{"compound": "AlAuPd2", "space_group": "P4/mmm, #123", "method": "DFT (r2SCAN)", "remark": "metallic, and in good metals electrons carry most of the heat", "electronic thermal conductivity from the Wiedemann–Franz law at 300 K [W/m-K]": 120, "Pugh's ratio B/G": 3.38, "speed of sound (longitudinal) [km s⁻¹]": 4.40, "S-wave velocity V_S [km s⁻¹]": 2.02, "v_m [km s⁻¹]": 2.28, "Debye temperature (Θ_D) [K]": 275, "κ_L,min [W/m-K]": 0.77}
{"compound": "Mg3Sr2Zn2", "space_group": "C2/m, #12", "method": "DFT (r2SCAN)", "remark": "metallic, and in good metals electrons carry most of the heat", "electronic thermal conductivity from the Wiedemann–Franz law at 300 K [W/m-K]": 30, "Pugh's ratio B/G": 2.00, "speed of sound (longitudinal) [km s⁻¹]": 3.95, "S-wave velocity V_S [km s⁻¹]": 2.17, "v_m [km s⁻¹]": 2.41, "Debye temperature (Θ_D) [K]": 239, "κ_L,min [W/m-K]": 0.51}
{"compound": "AlB4Mg", "space_group": "P6/mmm, #191", "method": "DFT (r2SCAN)", "remark": "metallic, and in good metals electrons carry most of the heat", "electronic thermal conductivity from the Wiedemann–Franz law at 300 K [W/m-K]": 200, "Pugh's ratio B/G": 1.25, "speed of sound (longitudinal) [km s⁻¹]": 11.2, "S-wave velocity V_S [km s⁻¹]": 6.96, "v_m [km s⁻¹]": 7.68, "Debye temperature (Θ_D) [K]": 1103, "κ_L,min [W/m-K]": 3.3}
{"compound": "TaNb2AlB8", "space_group": "P6/mmm", "method": "DFT (r2SCAN)", "remark": "metallic, and in good metals electrons carry most of the heat", "electronic thermal conductivity from the Wiedemann–Franz law at 300 K [W/m-K]": 49, "Pugh's ratio B/G": 1.52, "speed of sound (longitudinal) [km s⁻¹]": 8.14, "S-wave velocity V_S [km s⁻¹]": 4.82, "v_m [km s⁻¹]": 5.34, "Debye temperature (Θ_D) [K]": 762, "κ_L,min [W/m-K]": 2.3}
{"compound": "CaPt3Y2", "space_group": "P4/mmm, #123", "method": "DFT (r2SCAN)", "remark": "metallic, and in good metals electrons carry most of the heat", "electronic thermal conductivity from the Wiedemann–Franz law at 300 K [W/m-K]": 87, "Pugh's ratio B/G": 2.45, "speed of sound (longitudinal) [km s⁻¹]": 3.74, "S-wave velocity V_S [km s⁻¹]": 1.92, "v_m [km s⁻¹]": 2.15, "Debye temperature (Θ_D) [K]": 232, "κ_L,min [W/m-K]": 0.55}
{"compound": "B12Zr", "space_group": "Fm-3m, #225", "method": "DFT (r2SCAN)", "remark": "metallic, and in good metals electrons carry most of the heat", "electronic thermal conductivity from the Wiedemann–Franz law at 300 K [W/m-K]": 36, "Pugh's ratio B/G": 1.11, "speed of sound (longitudinal) [km s⁻¹]": 12.1, "S-wave velocity V_S [km s⁻¹]": 7.72, "v_m [km s⁻¹]": 8.48, "Debye temperature (Θ_D) [K]": 1275, "κ_L,min [W/m-K]": 3.9, "observed": "Debye temperature 970 K (cubic dodecaboride (UB12 type), single crystal, 0 K, calorimetric, relaxation calorimetry)"}
{"compound": "Au2GaY3", "space_group": "P4/mmm, #123", "method": "DFT (r2SCAN)", "remark": "metallic, and in good metals electrons carry most of the heat", "electronic thermal conductivity from the Wiedemann–Franz law at 300 K [W/m-K]": 18, "Pugh's ratio B/G": 2.34, "speed of sound (longitudinal) [km s⁻¹]": 3.89, "S-wave velocity V_S [km s⁻¹]": 2.03, "v_m [km s⁻¹]": 2.27, "Debye temperature (Θ_D) [K]": 238, "κ_L,min [W/m-K]": 0.55}
{"compound": "Ga5IrZr", "space_group": "P4/mmm, #123", "method": "DFT (r2SCAN)", "remark": "metallic, and in good metals electrons carry most of the heat", "electronic thermal conductivity from the Wiedemann–Franz law at 300 K [W/m-K]": 25, "Pugh's ratio B/G": 2.47, "speed of sound (longitudinal) [km s⁻¹]": 4.65, "S-wave velocity V_S [km s⁻¹]": 2.38, "v_m [km s⁻¹]": 2.67, "Debye temperature (Θ_D) [K]": 309, "κ_L,min [W/m-K]": 0.79}
{"compound": "Au3Rb2", "space_group": "Immm, #71", "method": "DFT (r2SCAN)", "remark": "metallic, and in good metals electrons carry most of the heat", "electronic thermal conductivity from the Wiedemann–Franz law at 300 K [W/m-K]": 40, "Pugh's ratio B/G": 2.32, "speed of sound (longitudinal) [km s⁻¹]": 2.58, "S-wave velocity V_S [km s⁻¹]": 1.35, "v_m [km s⁻¹]": 1.51, "Debye temperature (Θ_D) [K]": 146, "κ_L,min [W/m-K]": 0.31}
{"compound": "Ga3Rh", "space_group": "Cmcm, #63", "method": "DFT (r2SCAN)", "remark": "metallic, and in good metals electrons carry most of the heat", "electronic thermal conductivity from the Wiedemann–Franz law at 300 K [W/m-K]": 22, "Pugh's ratio B/G": 2.76, "speed of sound (longitudinal) [km s⁻¹]": 4.49, "S-wave velocity V_S [km s⁻¹]": 2.22, "v_m [km s⁻¹]": 2.49, "Debye temperature (Θ_D) [K]": 297, "κ_L,min [W/m-K]": 0.80}
{"compound": "RuY2", "space_group": "I4/mcm, #140", "method": "DFT (r2SCAN)", "remark": "metallic, and in good metals electrons carry most of the heat", "electronic thermal conductivity from the Wiedemann–Franz law at 300 K [W/m-K]": 18, "Pugh's ratio B/G": 3.30, "speed of sound (longitudinal) [km s⁻¹]": 4.17, "S-wave velocity V_S [km s⁻¹]": 1.93, "v_m [km s⁻¹]": 2.18, "Debye temperature (Θ_D) [K]": 224, "κ_L,min [W/m-K]": 0.53}
{"compound": "C14 Be2Mo", "space_group": "P63/mmc, #194", "method": "DFT (r2SCAN)", "remark": "metallic, and in good metals electrons carry most of the heat", "electronic thermal conductivity from the Wiedemann–Franz law at 300 K [W/m-K]": 30, "Pugh's ratio B/G": 1.26, "speed of sound (longitudinal) [km s⁻¹]": 8.33, "S-wave velocity V_S [km s⁻¹]": 5.17, "v_m [km s⁻¹]": 5.70, "Debye temperature (Θ_D) [K]": 778, "κ_L,min [W/m-K]": 2.2}